Computed values

[PBEsol] FrBiCl6 (R-3) (remark: without LO-TO splitting): highest Γ-point phonon frequency = 272 1/cm
[PBEsol] Au4Mg3In5 (P-43m) (remark: without LO-TO splitting): highest Γ-point phonon frequency = 216 1/cm
[PET-OMat-S (machine-learned potential)] C49 TiSi2 (Cmcm), +3% uniaxial strain along [001] (remark: without LO-TO splitting): highest Γ-point phonon frequency = 427 1/cm
[r2SCAN] AlZn3 (C2/m) (remark: without LO-TO splitting): highest Γ-point phonon frequency = 288 1/cm
[MACE-MPA-0 (machine-learned potential)] RuBaP (P4/nmm) (remark: without LO-TO splitting): highest Γ-point phonon frequency = 319 1/cm
[LDA] Pb3GeSn2 (P3m1) (remark: without LO-TO splitting): highest Γ-point phonon frequency = 201 1/cm
[PBEsol] LuMoO4Br (P-1), -0.8% uniaxial strain along [001] (remark: without LO-TO splitting): highest Γ-point phonon frequency = 945 1/cm
[PBEsol] TlPS2TeSe (P1) (remark: without LO-TO splitting): highest Γ-point phonon frequency = 505 1/cm
[LDA] VAg3Te4 (P-43m) (remark: without LO-TO splitting): highest Γ-point phonon frequency = 259 1/cm
[r2SCAN] MnPtCu2 (I4/mmm), +4.5% uniaxial strain along [110] (remark: without LO-TO splitting): highest Γ-point phonon frequency = 236 1/cm
[r2SCAN+D3(BJ)] SnZrSSe3 (P3m1), pressurized to 1 GPa (remark: without LO-TO splitting): highest Γ-point phonon frequency = 314 1/cm
[rVV10] In2S3 (C2/m), in the Sn2S3 lattice (remark: doubtful: it relaxed to a cell whose proportions differ from the given one's by over 8%; without LO-TO splitting): highest Γ-point phonon frequency = 262 1/cm [experiment: unstrained In2S3 (beta, I41/amd): highest zone-centre phonon = 368 cm⁻¹ (300 K, Raman)]